First-principles data

compound & space group & case & functional & remark & result & experimental value \\
\hline
ZnMg3Ge2O8 & R-3m & - & PBEsol & - & enthalpy of formation -2.19 eV per atom & - \\
Hf2S3Se & P3m1 & (0001) plane strained biaxially by -3% & PBE+D3(BJ) & - & atomic volume 21.1 A^3/atom & - \\
MoK2Cl6 & Fm-3m & - & PBEsol & - & atomic volume 25.5 A^3/atom & volume = 26.55 Å³/atom (diffraction) \\
GaB6P7 & R3m & - & PBEsol & - & computed energy band gap 0.00 eV & - \\
Co5Ag6Cu & P3m1 & -1.2% biaxial strain in the (10-10) plane & PBE & - & atomic volume 14.4 A^3/atom & - \\
CuAu-type GaInAs2 & - & - & PBE & without LO-TO splitting & top zone-centre optical mode 229 cm^-1 & - \\
IrO2 & P42/mnm & +2% uniaxial strain along [001], other dimensions held & PBEsol & - & lowest zone-centre optic mode frequency (negative when imaginary) 176.9 cm^-1 & - \\
PbAl2SrO6 & P4/mmm & at 2 GPa & PBE & - & atomic volume 10.9 A^3/atom & - \\
geikielite (MgTiO3) & R-3 & - & rigid-ion Morse (force field) & - & isotropic shear modulus μ (Hill approximation) 79.01 GPa; Hill-averaged Young's modulus 204.4 GPa; C11 324.2 GPa; C12 127.9 GPa; C13 81.72 GPa; C33 268.0 GPa & - \\
TiBrCl & P4/nmm & - & PET-OMat-S (machine-learned potential) & - & lowest zone-centre optic mode frequency (negative when imaginary) 34.16 cm^-1 & - \\
Ru2BaSrO6 & Fm-3m & (001) plane strained biaxially by -1.5% & AM05 & doubtful & maximum local spin moment 1.018 Bohr magnetons & - \\
MgLaLuO4 & I4mm & - & mBJ & - & electron effective mass m* 1.72 mₑ & - \\
RuLa2LiO6 & P21/c & uniaxial [010] strain of -1.5% & PBE & not the ground state & maximum local spin moment 1.477 Bohr magnetons; energy difference ΔE with respect to the unstrained lattice 0.684 meV per atom; uniaxial stress σ (positive in tension) -1.127 GPa & unstrained RuLa2LiO6 (P21/c): ordered moment = 2.2 μB (powder, for Ru, neutron diffraction) \\
Mn3Ge & P63/mmc & - & PBEsol & doubtful & N(E) within ~0.2 eV of EF 1.047 states/eV per atom; spin polarization near the Fermi level 35.58 % & - \\
AlBN2 & P3m1 & - & MACE-MPA-0 (machine-learned potential) & doubtful: it includes the strain energy of another functional's geometry & enthalpy of formation -0.44 eV per atom & - \\
Ni5PtFe2Mn2 & P4mm & uniaxial [001] strain of -1% & PBE & - & atomic volume 12.2 A^3/atom & - \\
NbTi2N3 & C2/m & - & LDA & - & N(E) within ~0.4 eV of EF 0.418 states/eV per atom; relative energy taking the C2/m atomic ordering with 50% unlike-species pairs as zero -2.979 meV per atom & - \\
B2O3 & R-3c & (0001) plane strained biaxially by +2% & PBE0@PBE & - & computed energy band gap 7.19 eV & unstrained B2O3 (amorphous): optical gap = 7.2 eV \\
InAlNSb & P3m1 & -2% uniaxial strain along [0001] & PET-OMat-S (machine-learned potential) & - & atomic volume 22.0 A^3/atom & - \\
CuGaSSe & Pmm2 & +2% biaxial strain in the (001) plane & PBE & - & first-shell S bond distance (max.) 2.393 Å; out-of-plane strain normal to (001) -2.318 % & - \\
NbLaS4 & Cm & at 1.5 GPa & PBE & - & N(E) within ~0.2 eV of EF 0.533 states/eV per atom & - \\
GaInN2 & Cm & uniaxial [001] strain of -1.5% & HSE06@PBE & - & computed energy band gap 1.54 eV & In0.5Ga0.5N (alloy, wurtzite, P63mc): band gap = 1.75 eV (film, 295 K, optical absorption) \\
GaAlPAs & P3m1 & +1% biaxial strain in the (0001) plane & HSE06@PBE & - & computed energy band gap 1.81 eV & - \\
Al4ZnMgO8 & F-43m & (001) plane strained biaxially by +1.2% & PBEsol & - & computed Eg (direct) 4.250 eV & - \\